{"formula": "1T-TiSe2", "measured": "volume 21.60 Å³/atom (diffraction)", "xc": "r²SCAN+rVV10", "atomic volume [A^3/atom]": 22.0}
{"formula": "GeSiAs2O", "sg": "#9", "case": "(100) in-plane biaxial strain of -2.4%", "xc": "PBEsol", "a [Å]": 10.60, "b [Å]": 6.190, "c-axis lattice parameter [Å]": 5.950, "mass per unit volume [g/cm³]": 4.536, "mean nearest-neighbor separation [Å]": 1.988, "d_min(As–first shell) [Å]": 2.374}
{"formula": "AuInNCl", "sg": "R3m", "xc": "PBE+D3(BJ)", "remark": "doubtful", "average DOS within approximately ±0.2 eV of the Fermi level [states/eV per atom]": 0.125}
{"formula": "A-type Y2O3", "sg": "#164", "case": "(0001) in-plane biaxial strain of +1%", "measured": "unstrained Y2O3 (cubic, Ia-3): band gap 5.6 eV", "xc": "HSE06@PBE", "calculated energy band gap [eV]": 5.83}